First-principles data

HSE06 predicts that the Ag2HgGeSe2Te2(110) surface (No. 42) (t_film = 9.2 Å) has an ionization potential of 5.63 eV. HSE06 gives the (10-10) surface of Ga3N2P (P31m) (10.2 Å film) a theoretical smallest direct gap of 2.229 eV. BEEF-vdW gives the (001) surface of Cs4RuO4 (I4/m) (11.8 Å film) (remark: not the ground state) a magnetic moment of 0.22 μB/atom. vdW-DF3-opt1 predicts that the HgZnO2(110) surface (No. 122) (t_film = 3.5 Å) has an electron affinity of 4.73 eV. PBEsol predicts that the V7Pt(100) surface (No. 139) (t_film = 10.5 Å) has a theoretical band gap of 0.00 eV. vdW-DF-cx gives a neutral silicon monovacancy (next to 2 C) in Si4C3Ge (No. 38) (calculated in a cell of 32 atoms) a density of states within about 0.4 eV of the Fermi level of 0.137 states/eV per atom. r2SCAN predicts that a (001) film of PaCl4 (about 8 Å thick, with F for the outermost Cl) (remark: doubtful: the cells may be in different spin or electronic states, so their differences needn't come from the stated change) has a theoretical band gap of 0.56 eV. HISS gives the (010) surface of LaYIrGa (Amm2) (4.2 Å film) (remark: doubtful: it includes the strain energy of another functional's geometry) a surface energy of 0.81 J/m2. r2SCAN gives the (10-10) surface of Au7Cu2 (P-62m) (20.0 Å film) a surface energy of 1.12 J/m2. PBEsol predicts that WMn2Si (Fm-3m) has a lowest optical phonon at the zone centre (negative if imaginary) of 195.5 cm⁻¹. r2SCAN predicts that a neutral indium monovacancy (next to 4 As) in In3Ga2As3Sb2 (No. 119) (calculated in a cell of 30 atoms) has a mean outward shift of the defect site's first shell of neighbours of -0.259 Å and a largest shift of a host atom of 0.261 Å. LDA predicts that the V2IrTe6(100) surface (No. 12) (t_film = 9.6 Å) (remark: doubtful: it includes the strain energy of another functional's geometry) has a surface energy of 0.84 J/m2. HSE06 gives the (100) surface of Hf2IrSi2 (Immm) (7.5 Å film) a density of states within about 0.2 eV of the Fermi level of 0.525 states/eV per atom. LDA gives substitutional phosphorus on the nitrogen site (site 1 of 3) in Zr7C2N5 (No. 2) (1 of 10 replaced) (remark: doubtful: it includes the strain energy of another functional's geometry) a substitution energy of 3.50 eV. r2SCAN predicts that a neutral copper monovacancy in MgTiCu4In2 (No. 123) (calculated in a cell of 32 atoms) has a density of states within about 0.4 eV of the Fermi level of 0.360 states/eV per atom. r2SCAN predicts that the (010) surface of Y6N5F (C2/m) (10.3 Å film) has a mean distance to the nearest neighbour of 2.302 Å, a distance between the film's outermost nuclei of 9.150 Å and a shortest distance between two atoms of 2.215 Å. HSEsol gives Sr2HfSnO6 (No. 14) a theoretical widest gap near the Fermi level of 5.837 eV and a theoretical gap between filled and empty levels of 5.837 eV. PBEsol predicts that PdAu4In (No. 12) has a density of states within about 0.2 eV of the Fermi level of 0.302 states/eV per atom, a shear modulus (Hill average) of 31.19 GPa, a Young's modulus (Hill average) of 87.85 GPa, a Poisson's ratio (Hill average) of 0.408, a longitudinal speed of sound in a polycrystal of 3.505 km/s and a transverse speed of sound in a polycrystal of 1.381 km/s. SG4 predicts that the BaSrCu2Si2(11-20) surface (No. 164) (t_film = 8.2 Å) has a density of states within about 0.2 eV of the Fermi level of 0.843 states/eV per atom. In experiments on bulk SrZn2P2 (P-3m1), the band gap is 1.7 eV (powder, diffuse reflectance). HSE06 gives the SrZn2P2(11-20) surface (No. 164) (t_film = 6.1 Å) a theoretical band gap of 1.54 eV. r2SCAN gives V4N2PAs (No. 187) a lattice constant a of 3.063 Å and a lattice constant c of 11.10 Å. r2SCAN+SOC predicts that the Sc4Au3In(11-20) surface (No. 166) (t_film = 4.8 Å) has a work function of 3.87 eV. As measured, BN (F-43m) has a band gap of 6.4 eV (cubic). revTPSS gives BN (No. 216) a theoretical widest gap near the Fermi level of 4.318 eV and a theoretical gap between filled and empty levels of 4.318 eV. PET-OMat-S (machine-learned potential) predicts that substitutional lithium on the tin site in 1T-SnSe2 (No. 164) (1 of 9 replaced) (remark: doubtful: it includes the strain energy of another functional's geometry) has a substitution energy of 1.37 eV. HSE06 gives a neutral germanium monovacancy (next to 1 Ge and 3 Si) in Sn3Ge3Si4 (No. 8) (calculated in a cell of 30 atoms) a theoretical gap between filled and empty levels of 0.000 eV. HSE06 gives H substituting for O in corundum-type Ti2O3 (R-3c) (16.7% H) a density of states within about 0.4 eV of the Fermi level of 0.267 states/eV per atom. optPBE-vdW predicts that neutral interstitial lanthanum in La2Ni4InGa3 (No. 115) (30-atom cell, μi = μi(pure element)) (remark: doubtful: it includes the strain energy of another functional's geometry) has a formation energy of 3.25 eV. HSE06 gives HfZr3O (No. 166) a density of states within about 0.4 eV of the Fermi level of 0.580 states/eV per atom. r2SCAN predicts that MgZrSb (No. 129) has a lattice constant a of 4.339 Å, a lattice constant c of 7.416 Å, a density of 5.644 g/cm³, a mean distance to the nearest neighbour of 2.935 Å and a shortest distance between two atoms of 2.881 Å. r2SCAN+D3(BJ)-ATM gives the YGaGe(11-20) surface (No. 156) (t_film = 8.2 Å) (remark: doubtful: the cells may differ in a second way, such as a distortion that only some of them made, so their differences needn't come from the stated change) a surface energy of 1.07 J/m2. r2SCAN+SOC predicts that the Au3AgCu2(101) surface (No. 123) (t_film = 10.9 Å) has a work function of 4.70 eV. r2SCAN+SOC gives the (110) surface of YNb2Ru3 (P4/mmm) (6.7 Å film) a density of states within about 0.2 eV of the Fermi level of 0.841 states/eV per atom.